At the DFT-HSE06 level, Ca2Ta2O7 in P21 shows a calculated band gap of 4.92 eV.
At the DFT-r2SCAN level, Pd3Co3Ni in I4mm shows a calculated band gap of 0.00 eV.
According to HSEsol, SrW$_2$S$_6$ in C2/m has a calculated band gap of 1.24 eV.
At the r2SCAN-L level, Pb$_3$CdSe$_4$ in P4/mmm (+1% biaxial strain in the (100) plane) shows a calculated band gap of 0.18 eV.
According to rVV10, ErSeI in Pmmn (-0.5% biaxial strain in the (001) plane) (remark: not the ground state) has a calculated band gap of 0.00 eV.
According to revTPSS, Pt$_5$Au in P4/mmm has a calculated band gap of 0.00 eV.
According to DFT-PBEsol, Sn3Sb4 in P-43m (at 2 GPa) has a calculated band gap of 0.00 eV.
According to DFT-r2SCAN, ordered Mg$_{0.25}$Cd$_{0.75}$Po in P-43m has a calculated band gap of 0.36 eV.
According to rev-vdW-DF2, ordered Hf$_{0.5}$Zr$_{0.5}$Se$_3$ in Pm has a calculated band gap of 0.00 eV.
According to rMS-RPBEl, CrMnPt$_6$ in P4/mmm has a calculated band gap of 0.00 eV.
According to DFT-PBEsol, TaCu5 in P-62m (+2% uniaxial strain along [0001]) has a calculated band gap of 0.00 eV.
According to AM05, Cu$_2$CoGaSe$_4$ in Fmm2 (spins 120° spiral) has a calculated band gap of 0.00 eV.
According to HSE03, chalcopyrite silver aluminium diselenide in I-42d (+0.5% uniaxial strain along [001]) has a calculated band gap of 2.12 eV. Experiment gives unstrained AgAlSe2 (I-42d) a band gap of 2.55 eV.
According to optB88-vdW, CaIrGaSn in Cmc2$_1$ (at 2 GPa) has a calculated band gap of 0.00 eV.
At the r2SCAN+rVV10 level, H$_8$Zn$_3$P$_2$O$_{12}$ in P2$_1$/c shows a calculated band gap of 4.68 eV.
At the DFT-HSE06 level, Sr$_2$HfPtO$_6$ in C2/m (at 10 GPa) shows a calculated band gap of 3.62 eV.
At the B3PW91 level, K$_2$Ag$_2$TiSe$_4$ in C222 shows a calculated band gap of 2.63 eV.
At the DFT-HSE06 level, SrN6 in P21/m shows a calculated band gap of 5.19 eV.
At the r2SCAN+rVV10 level, Hf$_5$CrN$_6$ in C2/m (remark: not the ground state) shows a calculated band gap of 0.00 eV.
According to HSEsol, HfZr2TiN4 in Fmmm has a calculated band gap of 0.00 eV.
At the r2SCAN+rVV10 level, PdAuIn in I4mm shows a calculated band gap of 0.00 eV.
According to DFT-r2SCAN, CsBiS2 in R3m has a calculated band gap of 1.52 eV. In the lab, CsBiS2 (γ) shows a band gap of 1.1 eV.
At the r2SCAN+D3(BJ) level, Ba2SrZn3In9 in Fmm2 shows a calculated band gap of 0.00 eV.
At the DFT-PBEsol level, Ti$_2$InN MAX phase (-1.6% uniaxial strain along [1-100]) shows a calculated band gap of 0.00 eV. As measured, unstrained Ti2InN (Cr2AlC type, P63/mmc) has a band gap of 0 eV (a metal, no gap).
According to DFT-HSE06, W$_2$MnTe$_4$Se$_2$ in P3m1 (remark: not the ground state) has a calculated band gap of 0.00 eV.
According to HSE06+D3, arsenic dioxide (AsO$_2$) in C2/m has a calculated band gap of 3.76 eV.
According to DFT-PBEsol, Ta$_2$AuAl in I4/mmm has a calculated band gap of 0.00 eV.
According to DFT-PBEsol, V$_5$MnSi$_2$ in P-4m2 (+0.75% uniaxial strain along [001]) has a calculated band gap of 0.00 eV.
At the DFT-PBEsol level, Nb3Ta7 in C2/m (on the lattice of Nb3Mo7) shows a calculated band gap of 0.00 eV.
At the DFT-HSE06 level, MoNbAs$_3$ in C2/m (-0.8% biaxial strain in the (100) plane) shows a calculated band gap of 0.00 eV.
According to DFT-HSE06, Fe$_2$Sn in P6$_3$/mmc has a calculated band gap of 0.00 eV.
According to DFT-PBEsol, Pt3Ni in P4/mmm (+0.8% uniaxial strain along [001]) has a calculated band gap of 0.00 eV.